First-principles data

r2SCAN gives Ru3Co (Pm-3m) a theoretical VBM–CBM gap of 0.00 eV.
Experimentally, bulk Sb2Se3 (phase not stated) has a band gap of 1.2 eV (direct, approximate). r2SCAN+D4 predicts that a 2D sheet of rhombohedral antimony(III) selenide (layer count 3) has a theoretical VBM–CBM gap of 0.42 eV.
When GaSe (P63/mmc) is measured, the band gap is 2.3 eV (film, 3 layers, 77 K, scanning tunnelling spectroscopy). PBE+D3(BJ) predicts that a 2D sheet of beta-gallium(II) selenide (P63/mmc) (layer count 3) has a theoretical VBM–CBM gap of 1.28 eV.
As measured, bulk AgGaS2 (I-42d) has a band gap of 2.6 eV. HSE06@PBE predicts that the (110) facet of chalcopyrite AGS (thickness t = 6.0 Å) has a theoretical VBM–CBM gap of 2.84 eV.
Measurements on GeSe2 (amorphous) find an optical gap of 2.2 eV (optical absorption). HSE06@PBE gives germanium diselenide (GeSe2) (Fdd2) a theoretical VBM–CBM gap of 2.39 eV.
PBE+SOC predicts that SnSi (I-4m2) has a theoretical VBM–CBM gap of 0.00 eV.
As measured, MgSiO3 (enstatite, Pbca) has a band gap of 8.8 eV (300 K, normal-incidence specular reflectance). HSE06 predicts that akimotoite (MgSiO3) (R-3) has a theoretical VBM–CBM gap of 8.03 eV.
Measurements on bulk PbO (α-PbO litharge, tetragonal, P4/nmm) find a band gap of 1.92 eV. HSE06@PBE predicts that a 2D sheet of lead monoxide (PbO) (Pmn21) (layer count 4) has a theoretical VBM–CBM gap of 2.70 eV.
HSE06@PBE predicts that orthorhombic lanthanum tantalate has a theoretical VBM–CBM gap of 5.28 eV.
r2SCAN predicts that the (11-20) facet of Nb2TaHfN4 (P3m1) (thickness t = 4.5 Å) has a theoretical VBM–CBM gap of 0.00 eV.
HSE06@PBE gives a sheet of SnBeS2 (Cm) (2 layers) a theoretical VBM–CBM gap of 2.17 eV.
LDA gives a 2D sheet of TaBiSe4 a theoretical VBM–CBM gap of 0.00 eV.
PBEsol gives the (010) facet of ZnHg3Se2Te2 (Cm) (thickness t = 6.6 Å) a theoretical VBM–CBM gap of 0.88 eV.
HSE06+D3(BJ) predicts that In4Al3GaS4Se4 (Pm) has a theoretical VBM–CBM gap of 1.86 eV.
When bulk AlN (wurtzite, P63mc) is measured, the band gap is 6.2 eV (300 K, direct). PW91 predicts that the (10-10) facet of wurtzite aluminum nitride (P63mc) (thickness t = 10.8 Å) has a theoretical VBM–CBM gap of 2.59 eV.
PBE0@PBE gives the (100) surface of Ba2SnPbO6 (I4/m) (5.9 Å film) (remark: doubtful: differences from other cells or methods may come from unequal k-meshes, smearings or other settings) a theoretical VBM–CBM gap of 3.24 eV.
optB86b-vdW gives a 2D sheet of AlCuI4 (C2/m) (layer count 3) a theoretical VBM–CBM gap of 0.49 eV.
PBE predicts that the (100) facet of Zn5S2Se2Te (I-4m2) (thickness t = 6.1 Å) has a theoretical VBM–CBM gap of 1.46 eV.
As measured, BN (P-6m2) has an optical gap of 5.83 eV (film, 1 layer, UV-vis absorption). HSE06@PBE gives a 2D sheet of boron nitride (BN) (P-6m2) (1 monolayer) a theoretical VBM–CBM gap of 5.65 eV.
PBEsol predicts that InAl3GaSb5 (Cm) has a theoretical VBM–CBM gap of 0.64 eV.
WC predicts that the (010) facet of Nb2AsP (Imm2) (thickness t = 3.4 Å) (remark: doubtful: the gap is so narrow that the bands may be crossed or inverted) has a theoretical VBM–CBM gap of 0.06 eV.
LDA predicts that a (001)-oriented slab of Ni2V (approximately 8 Å thick, with Ag on the outermost Ni sites) has a theoretical VBM–CBM gap of 0.00 eV.
r2SCAN gives the (11-20) facet of AlTlPAs (P3m1) (thickness t = 10.3 Å) a theoretical VBM–CBM gap of 0.84 eV.
HSE06 predicts that ZnSc2O4 (Fd-3m) has a theoretical VBM–CBM gap of 4.88 eV.